Compound  Space group  System  Method  Remark  Result  experiment
ZnTe  F-43m  +2% uniaxial strain along [111]  PBEsol  -  directional harmonic mean hole mass ⟨1/mh*⟩⁻¹ 0.183 mₑ; G_VRH 24.01 GPa; polycrystalline Young's modulus (Hill) 61.90 GPa; strain-induced change in total energy 2.158 meV atom⁻¹; Poisson's ratio νH in the Hill approximation 0.289  unstrained ZnTe (F-43m): shear modulus 23 GPa (polycrystal, 298 K), Young's modulus 61.1 GPa, Poisson's ratio 0.3 (isotropic average of measured elastic constants); unstrained ZnTe (zincblende, F-43m): hole mass 0.68 m_e (300 K)
cubic RbI  #221  on the lattice of CsI  LDA  -  directional harmonic mean hole mass ⟨1/mh*⟩⁻¹ 0.856 mₑ  -
zinc-blende CdS  #216  -0.75% biaxial strain in the (111) plane  LDA  -  directional harmonic mean hole mass ⟨1/mh*⟩⁻¹ 0.280 mₑ; strain-induced change in total energy 0.899 meV atom⁻¹; average of the two in-plane principal stresses (tension taken as positive) -0.811 GPa  unstrained CdS (wurtzite, zincblende): hole mass 0.8 m_e (300 K)
trigonal CaMg₂Sb₂  #164  -  rev-vdW-DF2  -  directional harmonic mean hole mass ⟨1/mh*⟩⁻¹ 0.197 mₑ  -
tetragonal NaGaTe₂  #122  -  PBEsol  -  directional harmonic mean hole mass ⟨1/mh*⟩⁻¹ 0.357 mₑ; elastic modulus C11 46.28 GPa; elastic modulus C12 20.93 GPa; elastic modulus C13 19.78 GPa; elastic modulus C33 17.79 GPa  -
CuAu-ordered GaAlN2  P-4m2  -  LDA  -  directional harmonic mean hole mass ⟨1/mh*⟩⁻¹ 0.537 mₑ  -
2H-SnS₂  #164  -1% biaxial strain in the (0001) plane  PBE+rVV10L  -  directional harmonic mean hole mass ⟨1/mh*⟩⁻¹ 0.591 mₑ; strain-induced change in total energy 2.195 meV atom⁻¹; average of the two in-plane principal stresses (tension taken as positive) -1.474 GPa  -
cubic BN  #216  +3% biaxial strain in the (110) plane  mBJ  -  directional harmonic mean hole mass ⟨1/mh*⟩⁻¹ 0.578 mₑ  -
zinc-blende SiC  -  -2% uniaxial strain along [001]  PBE  -  directional harmonic mean hole mass ⟨1/mh*⟩⁻¹ 0.492 mₑ; strain-induced change in total energy 4.154 meV atom⁻¹; σ (uniaxial, tension positive) -6.256 GPa  unstrained SiC (3C, F-43m): hole mass 0.45 m_e
trigonal MgHgSe₂  #156  -  PBE  -  directional harmonic mean hole mass ⟨1/mh*⟩⁻¹ 0.127 mₑ  -
tetragonal ScInN₂  #115  -  mBJ  -  directional harmonic mean hole mass ⟨1/mh*⟩⁻¹ 1.181 mₑ  -
tetragonal GaAl₂N₃  #139  +3% uniaxial strain along [100]  rev-vdW-DF2  doubtful  directional harmonic mean hole mass ⟨1/mh*⟩⁻¹ 0.567 mₑ  -
rock-salt MgS  Fm-3m  +2% biaxial strain in the (001) plane  PBE  -  directional harmonic mean hole mass ⟨1/mh*⟩⁻¹ 0.492 mₑ  -
β-cristobalite SiO₂  #122  at 8 GPa  PBE+D3  doubtful  directional harmonic mean hole mass ⟨1/mh*⟩⁻¹ 4.830 mₑ  -
tetragonal Sr₂ZnN₂  #139  +1.5% biaxial strain in the (001) plane  TASK  doubtful  directional harmonic mean hole mass ⟨1/mh*⟩⁻¹ 0.893 mₑ  -
tetragonal GaAlP₂  #115  -  AM05  -  directional harmonic mean hole mass ⟨1/mh*⟩⁻¹ 0.270 mₑ  -